Computed values

CaPt6Ga4 (space group No. 187)
functional: r2SCAN
density: 13.70 g/cm³
energy above competing phases: -14 meV/atom
cohesive energy: 5.13 eV/atom
states at Fermi level: 0.32 per eV per atom

ReSbO6 (space group No. 11)
functional: r2SCAN+rVV10
density: 6.97 g/cm³
energy above competing phases: 34 meV/atom
cohesive energy: 5.03 eV/atom

Ba3Ta2O8 (space group R-3m), (10-11) surface
functional: r2SCAN
remark: about 1.9 eV more on a face of like energy
semilocal electron affinity: -0.16 eV
semilocal ionisation energy: 5.06 eV

Zr5Ge4 (10-10) (space group No. 193)
functional: the study of adsorption in HSE06 (starting from r2SCAN's structures)
adsorption energy of O by HSE06: -2.484 eV

BiSe2 (space group C2/m), (31-2) surface
functional: r2SCAN+rVV10
surface energy: 0.45 J/m2

Sc7ZrW12O48 (space group P1)
functional: r2SCAN
net magnetic moment: 0.00 μB/atom

2H-VTe2 (space group P63/mmc)
functional: r2SCAN+rVV10
formation energy: -0.41 eV/atom

Mn4FeCo3 (space group No. 71)
functional: r2SCAN
largest atomic moment: 3.27 μB
magnetisation: 0.00 T
size of the spin polarisation at Fermi level: 0.00 %
lead of parallel spins over the best other order: -126 meV per magnetic atom

Zn2GeSiN4 (space group P21)
functional: a search for surface states (r2SCAN)
computed reach of empty surface states into the gap: 0.37 eV
computed reach of filled surface states into the gap: 0.22 eV
computed part of the gap that surface states fill: 0.59 eV

LaCu4Al6 (space group No. 187)
functional: r2SCAN
volume: 15.8 Å³/atom

Ni4TiGeO8 (space group No. 8)
functional: r2SCAN+U
largest atomic moment: 1.65 μB
magnetisation: 0.32 T
lead of parallel spins over the best other order: -17 meV per magnetic atom

HoBiSe3 (space group No. 62)
functional: HSE06
remark: 4f levels left out
computed least direct gap: 1.74 eV
computed band gap with spin-orbit coupling: 1.30 eV

HgCd4S5 (space group No. 160), Cd-site Li
functional: r2SCAN, against HSE06's band edges
defect's donor level, below the conduction-band bottom: 1.20 eV
defect's acceptor level, above the valence-band top: 0.31 eV
defect's deepest level, from the nearer band edge: 0.31 eV

La3HgN (space group No. 221)
functional: r2SCAN
shear modulus: 38 GPa
Young's modulus: 96 GPa

inverse spinel NiFe2O4 (space group No. 74)
functional: r2SCAN+rVV10
formation energy: -1.62 eV/atom
experiment: NiFe2O4 (alloy, Fd-3m): formation enthalpy -1071 kJ/mol (298.15 K, assessed experimental thermochemistry)

Cu2MgSiTe4 (space group No. 121)
functional: r2SCAN+rVV10
elongation of the equilibrium shape: 1
flatness of the equilibrium shape: 1.18
mean surface energy of the equilibrium shape: 0.528 J/m²
formation energy of a 5 nm particle: -0.202 eV per atom
sphericity of the equilibrium shape: 0.95